Calculated properties

2H-WSe2 / r²SCAN+rVV10 / lowest optical-branch frequency at the BZ center (negative for an imaginary mode): 21.81 cm^-1 / average κL at 300 K: 39.77 W/m-K / κL perpendicular to c at 300 K: 58.33 W/m-K / average lattice thermal conductivity of the isotopically pure crystal at 300 K: 42.78 W/m-K [expt.: thermal conductivity = 40 W/(m K) (in the basal plane, 295 K, time-domain thermoreflectance)]
ordered Sn0.5Ge0.25Si0.25 in P-4m2, no. 115 / DFT-LDA / lowest optical-branch frequency at the BZ center (negative for an imaginary mode): 54.52 cm^-1
PtIrW2 in P4/mmm, no. 123 / PET-MAD-S 1.6 (machine-learned potential) / lowest optical-branch frequency at the BZ center (negative for an imaginary mode): 89.44 cm^-1
ZnTe, +1.5% shear deformation between [001] and [110] / DFT (PBEsol) / lowest optical-branch frequency at the BZ center (negative for an imaginary mode): 180.7 cm^-1
Zn2Cd2MgTe5 in R3m, no. 160 / PET-MAD-S 1.6 (machine-learned potential) / lowest optical-branch frequency at the BZ center (negative for an imaginary mode): 21.14 cm^-1 / average κL at 300 K: 4.848 W/m-K / κL perpendicular to c at 300 K: 5.568 W/m-K / c-axis phonon thermal conductivity κph at T = 300 K: 3.407 W/m-K / average lattice thermal conductivity of the isotopically pure crystal at 300 K: 4.978 W/m-K
PbZn2SiN4 in Pm, no. 6 / PET-OMAD-S (machine-learned potential) / lowest optical-branch frequency at the BZ center (negative for an imaginary mode): 67.91 cm^-1
Zn2BeCdS4 in P3m1, no. 156, +6.75% shear deformation between [1-100] and [0001] / DFT (PBEsol) / lowest optical-branch frequency at the BZ center (negative for an imaginary mode): 41.73 cm^-1 / average high-frequency dielectric constant: 6.000 / static refractive index n(0) averaged over directions: 2.450
In2Au4YLa5 in I4mm, no. 107, with the lattice vectors of La5YAu4Ag2 / DFT (r2SCAN) / lowest optical-branch frequency at the BZ center (negative for an imaginary mode): 23.52 cm^-1
Ni2VSi2 in I4/mmm, no. 139 / HSEsol / lowest optical-branch frequency at the BZ center (negative for an imaginary mode): 147.7 cm^-1
Rh2LaB2C in I4/mmm, no. 139 / DFT (PBEsol) / lowest optical-branch frequency at the BZ center (negative for an imaginary mode): 108.5 cm^-1
Sr4ZrPb3O12 in P-1 / DFT (PBEsol) / lowest optical-branch frequency at the BZ center (negative for an imaginary mode): 68.09 cm^-1 / average high-frequency dielectric constant: 5.707 / static refractive index n(0) averaged over directions: 2.389
Tl3LiFr2Cl6 in Amm2, no. 38 / DFT (PBEsol) / lowest optical-branch frequency at the BZ center (negative for an imaginary mode): -193.3 cm^-1 / average high-frequency dielectric constant: 3.316 / static refractive index n(0) averaged over directions: 1.821
ScSi2 in P6/mmm, no. 191 / DFT (PBEsol) / lowest optical-branch frequency at the BZ center (negative for an imaginary mode): 136.8 cm^-1
HgPbTeSe in Cm, no. 8 / DFT (r2SCAN) / lowest optical-branch frequency at the BZ center (negative for an imaginary mode): 15.76 cm^-1
GaAgSrCa in F-43m, no. 216 / DFT (PBEsol) / lowest optical-branch frequency at the BZ center (negative for an imaginary mode): 62.49 cm^-1 / EPC constant λ: 0.481 / mean free path le of conduction electrons at 300 K: 4.805 nm
Al2GaPSb2 in Imm2, no. 44 / PET-MAD-S 1.6 (machine-learned potential) / lowest optical-branch frequency at the BZ center (negative for an imaginary mode): 67.24 cm^-1
Pd4Si in Cmmm / hybrid DFT (HSE06) / lowest optical-branch frequency at the BZ center (negative for an imaginary mode): 90.34 cm^-1
V2LuYSe8 in I-4, no. 82, +1.5% equibiaxial strain in (001), other strain components zero / DFT (PBEsol) / lowest optical-branch frequency at the BZ center (negative for an imaginary mode): 37.53 cm^-1
Zr2Te in P63/mmc, no. 194, with the lattice vectors of Zr2Se / DFT-LDA / lowest optical-branch frequency at the BZ center (negative for an imaginary mode): 74.52 cm^-1
Zn2HgCdSe4 in P-42m, no. 111, with the lattice vectors of CdHgZn2S4 / PET-OMAD-S (machine-learned potential) / lowest optical-branch frequency at the BZ center (negative for an imaginary mode): -31.02 cm^-1
ordered Sn0.5Si2.5C in Amm2, no. 38 / hybrid DFT (HSE06) / lowest optical-branch frequency at the BZ center (negative for an imaginary mode): 94.28 cm^-1
Ru2Mo in Cmcm, no. 63 / DFT (r2SCAN) / lowest optical-branch frequency at the BZ center (negative for an imaginary mode): 99.75 cm^-1
AuLaBaS2Se in Cmcm, no. 63 / DFT (PBEsol) / lowest optical-branch frequency at the BZ center (negative for an imaginary mode): 32.11 cm^-1 / average high-frequency dielectric constant: 7.402 / static refractive index n(0) averaged over directions: 2.721
HfTi4S10 in C2/m / r²SCAN+rVV10 / lowest optical-branch frequency at the BZ center (negative for an imaginary mode): -42.39 cm^-1
NaScTe2 in P-3m1 / PET-OMAD-S (machine-learned potential) / lowest optical-branch frequency at the BZ center (negative for an imaginary mode): 92.09 cm^-1
AlMo3Nb2 in R-3m, no. 166 / hybrid DFT (HSE06) / lowest optical-branch frequency at the BZ center (negative for an imaginary mode): 149.9 cm^-1
Zr2As in P4/nmm / MACE-MPA-0 (machine-learned potential) / lowest optical-branch frequency at the BZ center (negative for an imaginary mode): 102.8 cm^-1
Li2CaPbBr6 in R3 / LC-ωPBE+SOC / lowest optical-branch frequency at the BZ center (negative for an imaginary mode): 51.43 cm^-1
LaAgCdSb2 in P3m1, at 4 GPa / PET-OMat-S+D3(BJ) (machine-learned potential) / lowest optical-branch frequency at the BZ center (negative for an imaginary mode): 50.07 cm^-1
BiLiRb2 in Cmcm, no. 63, +1% isotropic strain within the (001) plane / DFT (PBEsol) / lowest optical-branch frequency at the BZ center (negative for an imaginary mode): 40.09 cm^-1
Zn5CdS4Se2 in P3m1, no. 156, pressurized to 1 GPa / DFT (PBEsol) / lowest optical-branch frequency at the BZ center (negative for an imaginary mode): 30.51 cm^-1 / average high-frequency dielectric constant: 6.563 / static refractive index n(0) averaged over directions: 2.562
Pt2NbMn in P4/mmm, no. 123 / hybrid DFT (HSE06) / lowest optical-branch frequency at the BZ center (negative for an imaginary mode): 93.20 cm^-1